Simulation summary

r2SCAN meta-GGA predicts that ZnSi$_2$PN$_5$ (space group P2$_1$, No. 4) has a calculated band gap of 3.59 eV. HSE06+D3 predicts that SiSF8 (space group R3m) has a calculated band gap of 7.19 eV. r2SCAN meta-GGA predicts that ScBiCl$_6$ (space group P$\bar{3}$1c, No. 163) has a calculated band gap of 4.09 eV. HSE06 hybrid DFT gives CuLiF$_4$ (space group I4/mcm, No. 140) a calculated band gap of 3.69 eV. GW (G₀W₀@r2SCAN) predicts that AlSi$_2$C$_2$N (space group P3m1, No. 156) has a calculated band gap of 2.88 eV. HSE06 hybrid DFT gives CdZn$_2$C$_3$N$_6$ (space group F222, No. 22) a calculated band gap of 3.81 eV. DFT (PBEsol) gives MgTi6In (space group Fm-3m) a calculated band gap of 0.00 eV. HSE06 hybrid DFT predicts that Ca2ZnSiTe (space group R3m) (no spin) has a calculated band gap of 0.13 eV. r2SCAN+U gives NiMg$_3$O$_4$ (space group P4/mmm, No. 123) a calculated band gap of 3.88 eV. HSE06 hybrid DFT gives SnHg$_2$Se$_4$ (space group P2$_1$2$_1$2$_1$, No. 19) a calculated band gap of 0.93 eV. r2SCAN meta-GGA gives Ti$_9$Sc$_8$ZnN$_{18}$ (space group P$\bar{3}$1m, No. 162) a calculated band gap of 0.00 eV. HSE06 hybrid DFT gives PbTiO$_3$ (lead titanate) (space group Cmc2$_1$, No. 36) a calculated band gap of 4.25 eV. HSE06 hybrid DFT predicts that ordered Cd$_{0.5}$Zn$_{0.5}$P$_2$ (space group Pc, No. 7) has a calculated band gap of 2.13 eV. r2SCAN+rVV10 gives CoTe$_5$ (space group P$\bar{3}$m1, No. 164) a calculated band gap of 0.00 eV. HSE06 hybrid DFT gives InBaH$_5$ (space group Pna2$_1$, No. 33) a calculated band gap of 3.32 eV. HSEsol predicts that HgLuCsTe$_3$ (space group Cmcm, No. 63) has a calculated band gap of 1.61 eV. HSE06 hybrid DFT predicts that wurtzite-derived magnesium germanium nitride has a calculated band gap of 4.11 eV. Experimentally, MgGeN2 (Pna21) has a band gap of 4.28 eV (film, optical transmittance). HSE06 hybrid DFT predicts that As (arsenic) (space group Cmce, No. 64) has a calculated band gap of 0.32 eV. When As (Cmce) is measured, the band gap is 0.3 eV (orthorhombic, approximate, electrical gap, conductivity vs temperature). evGW0 gives LiGa3As2Se2 (space group P-4m2) a calculated band gap of 2.13 eV. HSE06 hybrid DFT predicts that RuSiSe (space group Pmn21) has a calculated band gap of 1.11 eV. HSE06 hybrid DFT predicts that Ba$_2$RbGeO$_4$F (space group I4/mcm, No. 140) has a calculated band gap of 5.66 eV. r2SCAN meta-GGA predicts that Ti$_2$YLaO$_5$S$_2$ (space group P4/nmm, No. 129) has a calculated band gap of 1.07 eV. HSE06 hybrid DFT gives Ru$_2$Ba$_3$O$_{10}$ (space group Cm, No. 8) a calculated band gap of 1.99 eV. HSE06 hybrid DFT gives ScAgTe$_2$ (space group P6$_3$mc, No. 186) a calculated band gap of 1.13 eV.